Simulation summary

At the PBEsol level, a (10-10)-oriented Ni$_6$Ge$_2$P surface in P-62m, #189 (film 5.3 angstroms in thickness) shows an average distance from each atom to its closest neighbor of 2.262 angstrom, a film thickness measured between the outermost atomic centers of 3.697 angstrom and a minimum interatomic distance of 2.186 angstrom. At the PET-MAD-S 1.6 (machine-learned potential) level, a silicon substitutional on indium (site 6 of 6) in In$_3$As$_2$Sb in P1, #1 (on 1 of 12 sublattice sites) shows a ΔE$_{sub}$ of 0.98 eV. According to PBEsol, a neutral Pb interstitial in MgPbZr2S6 in Pm (30-atom cell) has a largest host-atom relaxation distance of 0.483 angstrom. According to PBEsol+D3(BJ), MgPbO$_2$ in P4/nmm, #129 has a calculated lowest direct band-gap energy E$_{dir}$ of 1.800 eV. At the rigid-ion Morse (force field) level, the (001) surface of reidite (ZrSiO4) in I41/a (5.2 Å film) shows an E$_{surf}$ of 1.68 J/m^2. At the LDA level, Sc$_2$InGaO$_6$ in R3, #146 shows a harmonic average of the effective mass of holes over crystal directions of 1.962 m_0. According to rSCAN, a neutral Na vacancy (site 3 of 3) in Na5ReO6 in C2/m (36-atom cell) has a net spin magnetization integrated over the cell of 1 Bohr magnetons and a maximum site-projected spin moment of 0.192 Bohr magnetons. At the HSE06@PBE level, a (11-20)-oriented In$_2$GaP$_3$ surface in P3m1, #156 (film 8.1 angstroms in thickness) shows an ionization potential of 5.70 eV. According to r2SCAN, calcium diazenide in I4/mmm, #139 has an atomic volume of 12.7 A^3/atom. At the PBEsol level, ordered InP$_{0.6}$Sb$_{0.4}$ in Imm2, #44 shows a ΔH$_f$ of -0.12 eV atom⁻¹. At the revPBE level, CuPt in P4/mmm, #123 (remark: doubtful) shows a density of states within about 0.4 eV of the Fermi energy of 0.830 states/eV per atom. According to rVV10, a zinc substitutional on aluminum in CsCl-type AlRh (on 1 of 16 sublattice sites) (remark: doubtful: it includes the strain energy of another functional's geometry) has a ΔE$_{sub}$ of 0.81 eV. At the SevenNet-l3i5 (machine-learned potential) level, monoclinic barium bismuthate in C2/m, #12 shows a ΔH$_f$ of -1.82 eV atom⁻¹. At the PET-OMAD-S (machine-learned potential) level, a (100)-oriented ScInGaN$_3$ surface in P2$_1$/m, #11 (film 5.6 angstroms in thickness) shows an E$_{surf}$ of 2.43 J/m^2. At the AM05 level, a (110)-oriented HfPdAl surface in F-43m, #216 (film 4.3 angstroms in thickness) shows a density of states within about 0.2 eV of the Fermi energy of 1.187 states/eV per atom. According to r2SCAN, SnSiGe$_4$N$_8$ in Pm, #6 has a frequency of the highest optical mode at Γ in the computed cell of 957.0 cm-1 and a ΔE$_{mix}$ vs. P21/m SnGe$_2$N$_4$ and P21/m SiGe$_2$N$_4$ of 50.10 meV atom⁻¹. According to LDA, a neutral vacant carbon site (3-fold site) in WSiC$_2$ in R3m, #160 (28-atom supercell) has a density of states within about 0.4 eV of the Fermi energy of 0.328 states/eV per atom. At the LDA level, a nanosheet of Ga4TeSeS2 (remark: doubtful) shows an ionization potential of 5.56 eV. At the PBE0@PBE level, a (11-20)-oriented gallium phosphide surface in R-3m, #166 (film 7.8 angstroms in thickness) shows an electron affinity of 3.59 eV. In the lab, GaP (cubic, F-43m) shows an electron affinity of 4 eV. At the PBE level, CoCu$_3$Sn$_4$ in P-3m1, #164 (remark: doubtful: it includes the strain energy of another functional's geometry) shows a ΔH$_f$ of -0.01 eV atom⁻¹. At the HSE06@PBE level, a (110)-oriented chalcopyrite zinc tin phosphide surface in I-42d, #122 (film 6.0 angstroms in thickness) shows an ionization potential of 5.62 eV. In experiments on ZnSnP2 (I-42d), the ionisation energy is 5.2 eV. According to PBEsol, a neutral S interstitial in Zn6S4SeTe in P3m1 (36-atom cell, from the pure elements) has a ΔE$_f$ of 1.56 eV. According to r2SCAN, ScAl4InN6 in C2/m has a harmonic average of the effective mass of holes over crystal directions of 0.491 m_0. At the MACE-MPA-0+D3(BJ) (machine-learned potential) level, ilmenite-type lithium tantalate shows a ΔH$_f$ of -2.87 eV atom⁻¹. Experimentally, LiTaO3 (hexagonal, R3c) has a formation enthalpy of -1419.2 kJ/mol (298 K).